Calculated properties

Compound	Symmetry	Theory	Result	experiment
TaCoB<sub>3</sub>	No. 63	GGA-PBE	volume 8.7 Å³ per atom	-
La<sub>4</sub>Pt<sub>3</sub>	No. 220	GGA-PBEsol	density 10.36 g/cm³; states at Fermi level 1.10 per eV per atom	-
CdMn<sub>4</sub>O<sub>5</sub>	No. 87	r2SCAN+U	calculated band gap 1.16 eV	-
RbNaTiO<sub>3</sub>	No. 63	r²SCAN	density 3.80 g/cm³; energy above competing phases -23 meV/atom; cohesive energy 5.17 eV/atom	-
K2Al2Ti3O10	C2/m	HSE	calculated band gap 3.42 eV	-
RhVO<sub>4</sub> (rhodium vanadate)	No. 14	r²SCAN	volume 10.1 Å³ per atom	-
Pt<sub>2</sub>In<sub>3</sub>	No. 164	r²SCAN	formation energy -0.60 eV per atom	-
C40 chromium disilicide	-	GGA-PBE	volume 11.9 Å³ per atom	volume = 12.02 Å³/atom (diffraction)